Computed values

SevenNet-0 (machine-learned potential) run on Ga5In3As8 (space group R3m), at 2 GPa finished: volume = 25.0 Å³/atom
rMS-RPBEl run on Ga4AlNP4 (space group R3m), -4.5% biaxial strain in the (0001) plane finished: energy relative to the unstrained cell = 50.99 meV/atom, mean in-plane stress, positive in tension = -10.15 GPa
HSEsol run on In6SnTe10 (space group R-3m), on the lattice of SnSb6Te10 finished: calculated band gap = 0.00 eV
HSE06 run on In2Ba3As2P2 (space group Cm), +0.75% biaxial strain in the (001) plane finished: lattice constant a = 15.03 Å, lattice constant b = 4.462 Å, lattice constant c = 10.47 Å, density = 4.976 g/cm³, mean distance to the nearest neighbour = 2.786 Å, shortest distance from Ba to its first shell of neighbours = 3.115 Å
r²SCAN run on W2V6Ti3Ta (space group R-3m), R-3m order with 12% unlike pairs finished: density = 8.996 g/cm³, mean distance to the nearest neighbour = 2.669 Å, lattice constant a = 5.080 Å, lattice constant c = 49.45 Å
SevenNet-l3i5 (machine-learned potential) run on Y4Rh2Co2BC (space group I4/mmm), -0.5% uniaxial strain along [001] finished: energy relative to the unstrained cell = 0.487 meV/atom, uniaxial stress, positive in tension = -1.723 GPa
r²SCAN run on InB3AsSb3 (space group Pmm2) finished: density = 5.578 g/cm³, mean distance to the nearest neighbour = 2.314 Å, lattice constant a = 3.481 Å, lattice constant b = 3.521 Å, lattice constant c = 14.27 Å, mean distance from the B site to its 4 nearest neighbours = 2.196 Å
LDA run on Ba2AgCuTe2F2 (space group P-4m2) finished: hole mass (harmonic mean over directions) = 0.470 m_e
rev-vdW-DF2 run on VPtS4 (space group P2/m) finished: density of states within about 0.2 eV of the Fermi level = 0.422 states/eV per atom, spin polarisation near the Fermi level = 78.43 %, largest spin moment on one atom = 1.102 μB
rev-vdW-DF2 run on NbBiSn2O6 (space group R3), +4.5% uniaxial strain along [11-20] finished: mean electron effective mass = 1.42 m_e
PBEsol run on Cu6Pt3NiSc6 (space group P-6), at 3 GPa finished: volume = 16.0 Å³/atom
rVV10 run on C5H4N2O3S2 (space group P-1), at 0.5 GPa finished: volume = 10.6 Å³/atom; vs observed: C5H4N2O3S2 (P-1) at ambient pressure: volume = 11.38 Å³/atom (293 K, diffraction)
GLLB-SC run on SnZnRb2Te4 (space group I-42m), -1% uniaxial strain along [001] finished: mean electron effective mass = 0.36 m_e
LDA run on ZrCa2S2Se2 (space group I4/mmm), at 1 GPa finished: calculated band gap = 0.00 eV
r2SCAN+D4 run on AlGa2N2P (space group Imm2) finished: formation energy = -0.69 eV/atom
r²SCAN run on Zr2Ru3NiSi2Ge (space group Amm2) finished: lattice constant a = 3.823 Å, lattice constant b = 10.72 Å, lattice constant c = 6.636 Å, density = 8.222 g/cm³, mean distance to the nearest neighbour = 2.494 Å